## triclinic Zn₂GeSiSb₃As [P1]
DFT (LDA) results
remark: doubtful: the gap is so narrow that the bands may be crossed or inverted
calculated E_g (direct): 0.215 eV

## rhombohedral HfSn₂S₆ [R-3], at 2 GPa
DD-r²SCANH results
calculated E_g (direct): 2.002 eV

## triclinic BaBO₃ [P1]
hybrid DFT (HSE06) results
calculated E_g (direct): 5.722 eV

## K6O2S [P-31m], at 3 GPa
SG4 results
calculated E_g (direct): 1.165 eV

## monoclinic TlScCl₂F₄ [C2/m]
hybrid DFT (HSE06) results
calculated E_g (direct): 3.527 eV

## hexagonal RbSe [P-6m2]
PBEsol+D3(BJ) results
calculated E_g (direct): 1.301 eV

## rhombohedral GaS [R-3m], -3% uniaxial strain along [11-20], other dimensions held
LDA (VWN) results
calculated E_g (direct): 1.674 eV
measured: GaS (3-layer polytype, R-3m): band gap = 2.55 eV (film, room-temperature photoluminescence)

## trigonal Mg₃Zn₃S₂Te₄ [P3m1]
AM05 results
calculated E_g (direct): 0.553 eV